Within PET-MAD-S 1.6 (machine-learned potential), Ta2NbCN2 (space group Cm, monoclinic) is found to have a mean atomic volume of 11.0 Å³/atom.
Within DFT-HSE06, WAlO4 (space group C2/m, monoclinic) (under +3% shear between [100] and [010]) is found to have a computed lowest direct bandgap of 2.394 eV, a strain energy Es of 4.320 meV/atom and a shear component of the stress tensor of 4.665 GPa.
GaAl2P2As (space group I-4m2, tetragonal) was studied in PBEsol+D3(BJ), where its polycrystalline transverse sound velocity equals 3.594 km/s and its ΘD (elastic) equals 433.4 K.
MgZnHgCl6 (space group Cm, monoclinic) was studied in PET-MAD-S 1.6+D3(BJ) (machine-learned potential), where its polycrystalline shear modulus in the Voigt-Reuss-Hill approximation equals 9.01 GPa, its Young's modulus E in the Hill approximation equals 24.02 GPa, its largest normal-mode wavenumber at the simulation cell's Brillouin-zone center equals 315.0 1/cm, its E_mix (ref. MgHg2Cl6 and MgZn2Cl6, both C2/m) equals 7.402 meV/atom and its Voigt-Reuss-Hill Poisson ratio ν_VRH equals 0.334.
Within r2SCAN+D3(BJ), Li2HfI6 (space group P-31m, trigonal) is found to have a formation energy from the elements of -1.46 eV atom⁻¹.
Within CHGNet 0.3.0 (machine-learned potential), ordered GaP0.25Sb0.75 (space group Cm, monoclinic) ((001) biaxial strain, ε∥ = -2.4%, ε⊥ = 0) (remark: without LO-TO splitting) is found to have a highest phonon wavenumber at q = 0 (without LO–TO splitting) of 283 1/cm.
Within DFT-r2SCAN, Ag2CdO4 (space group I41/a, tetragonal) is found to have a lowest ω_opt(Γ) (< 0 if imaginary) of 93.68 1/cm, a lattice thermal conductivity at 300 K, averaged over x, y and z of 6.543 W/m·K, a lattice thermal conductivity perpendicular to the c axis at 300 K of 6.686 W/m·K, a c-axis component of the lattice thermal conductivity tensor at 300 K of 6.256 W/m·K and a mean phonon thermal conductivity κph at 300 K, excluding phonon-isotope scattering of 6.600 W/m·K.
Within r2SCAN+D3(BJ), Al2P2Se5S (space group Cm, monoclinic) (remark: doubtful) is found to have a me* of 0.39 m₀.
ZrSnO4 (space group I41/amd, tetragonal) was studied in PET-MAD-S 1.6 (machine-learned potential), where its lowest ω_opt(Γ) (< 0 if imaginary) equals 77.35 1/cm.
Within DD-RSH-CAM, RbLiGeF6 (space group P312) (+3.6% shear strain between [0001] and [1-100]) is found to have a computed lowest direct bandgap of 14.03 eV.
Within mBEEF, RbSrMg4 (space group F-43m, cubic) is found to have a formation energy from the elements of 0.11 eV atom⁻¹.
Hf3ZrMo6Cr2 (space group R3m, rhombohedral) was studied in DFT-r2SCAN, where its unit-cell parameter a equals 5.305 Å, its cell parameter along the c axis equals 25.38 Å, its volumetric mass density equals 10.52 g cm⁻³ and its mean nearest-neighbour (NN) spacing equals 2.753 Å.
Within HSE06+D3, OsO4 (space group I-42m, tetragonal) is found to have a mean atomic volume of 17.7 Å³/atom. Experimentally, OsO4 (C2) has a volume of 16.43 Å³/atom (diffraction).
Within vdW-DF3-opt2, HfTiMoNi (space group P4mm, tetragonal) (fixed HfTiMoPd cell) is found to have an electronic density of states near the Fermi level (within about 0.2 eV) of 0.891 states/eV per atom and an average Fermi velocity of 3.160 10⁵ m/s.
ordered HgS0.75Te0.25 (space group Pmn21, orthorhombic) was studied in Stillinger-Weber (force field), where its polycrystalline shear modulus in the Voigt-Reuss-Hill approximation equals 21.06 GPa, its Young's modulus E in the Hill approximation equals 56.63 GPa, its largest normal-mode wavenumber at the simulation cell's Brillouin-zone center equals 345.6 1/cm, its Voigt-Reuss-Hill Poisson ratio ν_VRH equals 0.345, its longitudinal sound speed in the polycrystalline material equals 3.357 km/s and its polycrystalline transverse sound velocity equals 1.635 km/s.
Pd3NaAg2O6 (space group P2/m, monoclinic) was studied in DFT (LDA), where its formation energy from the elements equals -0.81 eV atom⁻¹.
Ba2GeO4 (space group Ama2, orthorhombic) (fixed Sr2GeO4 cell) was studied in DFT-r2SCAN, where its lowest ω_opt(Γ) (< 0 if imaginary) equals 47.02 1/cm, its orientationally averaged electronic relative permittivity εr,∞ equals 3.556 and its n_avg (long-wavelength limit, mean over directions) equals 1.886. In experiments on unstrained Ba2GeO4 (orthorhombic, Pnma), the refractive index is 1.83 (at 589 nm, least principal value).
Within r2SCAN-L, Cu3AsS4 (space group P-43m) is found to have a formation energy from the elements of -0.26 eV atom⁻¹. Measurements on Cu3AsS4 (Pmn21) find a formation enthalpy of -172.2 kJ/mol (powder, 298 K, EMF).
Within rVV10, Tl3InF4 (space group I4mm, tetragonal) (remark: doubtful: the cell and its end members may not have kept one structure) is found to have an E_mix (ref. TlF and InF, both P4/nmm) of -2.550 meV/atom.
Within DFT-r2SCAN, Cu2CrAlO4 (space group C2/m) is found to have a mean atomic volume of 10.3 Å³/atom.
Within evGW@r2SCAN, CdIn2SiN4 (space group I-42m, tetragonal) (P = 15 GPa) is found to have a computed lowest direct bandgap of 2.633 eV.
Within DFT-PBEsol, RePd2 (space group Cmcm, orthorhombic) is found to have a mean atomic volume of 14.3 Å³/atom.
Within DFT-HSE06, MgYAlSn2 (space group P3m1, trigonal) is found to have a mean atomic volume of 26.1 Å³/atom.
Within r2SCAN+rVV10, VWS2Te2 (space group P3m1) is found to have a mean atomic volume of 21.7 Å³/atom.